Q: What does GGA-PBEsol give for cubic Cs2GeF6 (space group Fm-3m)?
A: The theoretical bandgap is 6.33 eV.

Task: estimate the GGA-PBEsol result for monoclinic ordered Sn0.25Ge0.75Te (space group Cm) ((001) biaxial strain, ε = -1%) (remark: doubtful: the gap is so narrow that the bands may be inverted).
Answer: directionally averaged hole effective mass (harmonic mean) 0.133 mₑ

Task: estimate the PET-MAD-S 1.6+D3(BJ) (machine-learned potential) result for monoclinic HfSSe (space group C2/m) (at a pressure of 3 GPa).
Answer: lowest zone-centre optic mode frequency (negative when imaginary) 57.30 cm^-1

Task: estimate the GGA-PBEsol result for monoclinic ordered Ge1.5Si1.5P4 (space group Pm).
Answer: formation energy 0.13 eV atom⁻¹

Task: estimate the PBE+D3(BJ) result for rhombohedral MgZnNBr (space group R3m) (at a pressure of 1.5 GPa).
Answer: cell volume per atom 14.5 Å³ per atom

Q: What does r²SCAN give for cubic MgAuAl (space group F-43m)?
A: The lowest zone-centre optic mode frequency (negative when imaginary) is 195.2 cm^-1.

Task: estimate the GGA-PBE result for CaIrSi3 (space group I4mm).
Answer: formation energy -0.57 eV atom⁻¹

Q: What does LDA give for cubic TmCd (space group Pm-3m) (lattice parameters set to TmZn values)?
A: The ⟨vF⟩ is 0.730 10⁵ m/s, the electron spin polarization in an energy window around EF is -88.93 % and the largest local magnetic moment (spin contribution) is 1.230 μ_B.

Task: estimate the r²SCAN result for tetragonal ordered Zr0.5Ti0.5O2 (space group P-4m2).
Answer: formation energy -3.45 eV atom⁻¹
Experimentally, ZrTiO4 (orthorhombic alpha-PbO2 type, disordered, Pbcn) has a formation enthalpy of -2015 kJ/mol (powder, 298 K, oxide-melt solution calorimetry with tabulated oxide enthalpies).

Q: What does HSE06@PBE give for a two-dimensional crystal of ordered SnS0.5Se1.5 (remark: doubtful)?
A: The ionization potential (IP) is 6.43 eV.

Task: estimate the GFN1-xTB (tight binding) result for tetragonal Ga4NP3 (space group P-4m2).
Answer: cell volume per atom 20.0 Å³ per atom

Task: estimate the GGA-PBE result for trigonal ordered In0.5Ga0.5As (space group P3m1) ((0001) biaxial strain, ε = -0.5%) (remark: without LO-TO splitting).
Answer: highest phonon wavenumber at q = 0 (without LO–TO splitting) 234 cm^-1